Computed values

- SrMo8C9 [Cc], middle pair: HSE06 mean density of states in a window of roughly ±0.4 eV centred on E_F 0.350 states/eV per atom
- (11-20)-oriented ordered In0.2Ga0.8P0.8As0.2 surface [R3m], thickness t = 7.9 Å: PET-OMat-S+D3(BJ) (machine-learned potential) surface energy γ 0.9 J/m2
- Pt3Pd2Zn4 [P-3m1]: PBEsol bulk modulus K 192 GPa
- (001)-oriented Mg2LaY2 surface [Cmcm], thickness t = 11.0 Å: r2SCAN mean density of states in a window of roughly ±0.2 eV centred on E_F 1.258 states/eV per atom
- ordered MgSn0.5Ge0.5N2 [Pc], point defect Vac(Sn)^0, 32-atom supercell, elemental reference states: SevenNet-l3i5+D3(BJ) (machine-learned potential) E_form 8.9 eV
- (001)-oriented V2Mo5 surface [C2/m], thickness t = 13.6 Å: HSE06 (remark: doubtful: it includes the strain energy of another functional's geometry) surface energy γ 3.6 J/m2
- Li3SrNb4O12 [Im-3], point defect Vac(O)^0, 40-atom supercell, elemental reference states: r2SCAN+rVV10 E_form 6.7 eV
- (11-20)-oriented LiBaBi surface [P6_3/mmc], thickness t = 7.5 Å: HSE06 calculated minimum direct energy gap 0.444 eV
- akimotoite (MgSiO3), point defect Ir(Mg), 1 in every 14 substituted: r2SCAN total spin magnetic moment of the cell 1 μ_B
- V8GaC4 [P-1], point defect Va(V)^0 (site 2 of 4), 26-atom supercell, elemental reference states: HSE06 (remark: doubtful: it includes the strain energy of another functional's geometry) E_form 3.7 eV
- CaSn2S5 [Pmmn], point defect Vac(Ca)^0, 32-atom supercell, elemental reference states: r2SCAN+D3(BJ) E_form 7.2 eV
- Cs2NbSeCl5 [I4mm], (100) surface, 3.6 Å film: LDA (remark: doubtful: it includes the strain energy of another functional's geometry) surface energy γ 0.1 J/m2
- La3AgSnSe7 [P6_3], point defect I(Se) (site 2 of 3), 1 in every 14 substituted: r2SCAN (remark: doubtful: the moment doesn't fit the electron count, so bands are partly filled on this k-mesh) total spin magnetic moment of the cell 0.884 μ_B, maximum spin magnetic moment on a single atom 0.136 μ_B
- Zr5Al2Sb [Fmmm], point defect Bi(Sb), 1 in every 4 substituted: optPBE-vdW mean density of states in a window of roughly ±0.4 eV centred on E_F 1.154 states/eV per atom
- Li2O [Pnma]: PBEsol calculated maximum bandgap in the neighbourhood of the Fermi energy 5.658 eV, calculated highest occupied to lowest unoccupied eigenvalue gap 5.658 eV; vs expt.: Li2O (Fm-3m): band gap 8.0 eV
- Pd10Au2In3Bi [Pmmm]: r2SCAN mixing energy relative to Pd5AuIn2 and Pd5AuBi2 in the I4/mmm structure -22.90 meV/atom
- ordered SnS0.75Se0.5Te0.75 [Cm], point defect Sb(Sn) (next to 3 S, 2 Se and 1 Te), 1 in every 8 substituted: MACE-MPA-0 (machine-learned potential) substitution energy 0.6 eV
- BeCd2O3 [Cmc2_1]: SevenNet-l3i5 (machine-learned potential) softest optical mode frequency at q = 0 (negative if unstable) 73.69 cm-1
- (100)-oriented V8Ir surface [I4/mmm], thickness t = 8.9 Å: HSE06 (remark: doubtful: it includes the strain energy of another functional's geometry) surface energy γ 3.2 J/m2
- BaPb4S5 [Immm]: PET-OMat-S (machine-learned potential) volume 28 Å3/atom
- ordered CsSrP0.5As0.5 [P4mm], point defect Si(As), 25% Si doping: HSE06 unit cell dimension a 5.471 angstrom, c lattice constant 8.173 angstrom, mean distance between the dopant and its 4 nearest neighbours 3.203 angstrom, ΔV_atom/V_atom 0.978 %
- ordered InP0.8Sb0.2 [Cm]: r2SCAN m_e* 0.05 m_0
- Mo3ReS6Te2 [Pmm2]: HSE06+D3(BJ) mean density of states in a window of roughly ±0.4 eV centred on E_F 0.178 states/eV per atom
- Ba2V3O9 [P2_1]: mBEEF (remark: doubtful: it includes the strain energy of another functional's geometry) formation energy -3.0 eV atom⁻¹